Simulation summary

According to r²SCAN+rVV10, the (001) facet of tetragonal scandium titanium antimonide ScTiSb (space group I4/mmm) has a work function of 2.86 eV. According to r²SCAN+rVV10, the (0001) facet of rhombohedral yttrium boride YB (space group R-3m) has a work function of 3.91 eV. At the DFT (r2SCAN) level, the (010) facet of orthorhombic FeV20Si4C7 (space group Cmm2) shows a work function of 4.68 eV. At the DFT (r2SCAN) level, the (100) facet of tetragonal Ir-Al compound IrAl5 (space group I4/mcm) shows a work function of 4.28 eV. According to DFT (r2SCAN), the (110) facet of orthorhombic Nd-Ir-In compound Nd11Ir4In9 (space group Cmmm) has a work function of 3.03 eV. At the DFT (r2SCAN) level, the (102) facet of tetragonal Zn2MnBa2As2O2 (space group I4/mmm) shows a work function of 2.32 eV. At the DFT (r2SCAN) level, the (100) facet of monoclinic Pd-Cu-Au compound Pd8CuAu2 (space group C2/m) shows a work function of 5.09 eV. According to DFT (r2SCAN), the (11-26) facet of rhombohedral Er-Zr-Fe compound ErZr2Fe9 (space group R-3m) has a work function of 3.89 eV. At the DFT (r2SCAN) level, the (221) facet of tetragonal titanium tantalum silicide Ti2TaSi2 (space group P4/mbm) shows a work function of 4.25 eV. According to DFT (r2SCAN), the (001) facet of tetragonal Rh-Cd-Ga compound Rh5CdGa4 (space group P4/mmm) has a work function of 4.01 eV. At the r²SCAN+rVV10 level, the (131) facet of orthorhombic Hf-Rh-Cu compound Hf4RhCu (space group Cmmm) shows a work function of 4.21 eV. According to RPBE, the (041) facet of orthorhombic Sr-Rh-Sn compound SrRhSn4 (space group Cmcm) has a work function of 3.63 eV. According to DFT (r2SCAN), the (100) facet of tetragonal copper germanide Cu8Ge (space group I4/mmm) has a work function of 4.70 eV. At the DFT (r2SCAN) level, the (114) facet of orthorhombic Ba-Pt-Bi compound Ba3Pt4Bi4 (space group Immm) shows a work function of 3.58 eV. At the DFT (r2SCAN) level, the (111) facet of orthorhombic Sc-Ni-Ir compound Sc4Ni3Ir (space group Pmmm) (without spin polarization) shows a work function of 3.49 eV. According to DFT (r2SCAN), the (010) facet of triclinic Ni8GeSi7 (space group P-1) (without spin polarization) has a work function of 4.79 eV. At the DFT (r2SCAN) level, the (01-15) facet of rhombohedral Nd-Ru-Pd compound Nd2Ru3Pd (space group R-3m) shows a work function of 3.54 eV. At the DFT (r2SCAN) level, the (112) facet of tetragonal Ta-Ni-Ir compound TaNi3Ir4 (space group I4/mmm) shows a work function of 4.82 eV. At the DFT (r2SCAN) level, the (210) facet of tetragonal Ho-Pd-Pb compound Ho2Pd2Pb (space group P4/mbm) shows a work function of 4.06 eV. At the DFT (r2SCAN) level, the (105) facet of tetragonal V-Ni compound VNi (space group I41/amd) shows a work function of 3.76 eV. According to DFT (r2SCAN), the (001) facet of orthorhombic dysprosium tantalum germanide Dy2Ta3Ge4 (space group Pnma) has a work function of 3.94 eV. According to DFT (r2SCAN), the (0001) surface of Ta5Si3B (space group P63/mcm) has a work function of 3.63 eV. As measured, the (110) surface of Pt (Fm-3m) has a work function of 5.4 eV ((110) face). At the DFT (r2SCAN) level, the (110) facet of cubic platinum (space group Fm-3m) shows a work function of 5.47 eV. According to DFT (r2SCAN), the (110) facet of tetragonal Co-Cu-Al compound CoCu3Al4 (space group P4/mmm) has a work function of 4.66 eV.